At the r²SCAN level, GaAl3N4 (Imm2) shows a calculated smallest valence-to-conduction band gap at the same k-point of 3.207 eV. In the lab, Al0.75Ga0.25N (alloy, wurtzite, P63mc) shows a band gap of 5.25 eV (film, 300 K, deep-UV photoluminescence).
At the r²SCAN level, ZrSnSe2S2 (P-4) (at 3 GPa) shows a calculated smallest valence-to-conduction band gap at the same k-point of 1.260 eV.
At the DD-r2SCANH level, C4H12Al2B12Cl12 (P21/c) shows a calculated smallest valence-to-conduction band gap at the same k-point of 6.185 eV.
According to rVV10, C5H5ClIAs (P21/m) (at 2 GPa) has a calculated smallest valence-to-conduction band gap at the same k-point of 2.152 eV.
At the N12 level, Sc2InB2N5 (P-1) shows a calculated smallest valence-to-conduction band gap at the same k-point of 1.419 eV.
At the HSE06 level, CaBiSe2F (P4/nmm) shows a calculated smallest valence-to-conduction band gap at the same k-point of 0.949 eV and a median energy of optical excitations of 2.503 eV.
According to HSE06, NaAg2GaCl6 (R3) has a calculated smallest valence-to-conduction band gap at the same k-point of 3.433 eV.
According to HSE06, sphalerite-type CdSe has a calculated smallest valence-to-conduction band gap at the same k-point of 1.185 eV. In the lab, it shows a band gap of 1.7 eV (sphalerite, 300 K, direct).
According to r²SCAN, BaAg2GeSSe3 (Cm) has a calculated smallest valence-to-conduction band gap at the same k-point of 1.005 eV.
At the r²SCAN level, ScZrNO2 (I212121) shows a calculated smallest valence-to-conduction band gap at the same k-point of 2.961 eV.
According to GW (G₀W₀@r2SCAN), PbZnTe2 (R3m) has a calculated smallest valence-to-conduction band gap at the same k-point of 1.466 eV.
At the HSE06 level, ordered Mg0.25Hg0.5Zn0.25Te (P-4m2) shows a calculated smallest valence-to-conduction band gap at the same k-point of 1.126 eV and a harmonic mean of the directional hole effective masses of 0.190 m_0.
According to HSE06, Sr2Cu2O5 (Pbam) (remark: doubtful) has a calculated smallest valence-to-conduction band gap at the same k-point of 0.753 eV.
According to LDA, Al6AsP5 (Cm) (+2% uniaxial strain along [001]) has a calculated smallest valence-to-conduction band gap at the same k-point of 1.716 eV.
According to PBEsol+D3(BJ), RbCdCO3F (P-6m2) has a calculated smallest valence-to-conduction band gap at the same k-point of 1.868 eV. Experiment gives it an optical gap of 5.05 eV (powder, diffuse reflectance).
According to HSE06+D3(BJ), C9H5N (P-1) has a calculated smallest valence-to-conduction band gap at the same k-point of 3.905 eV.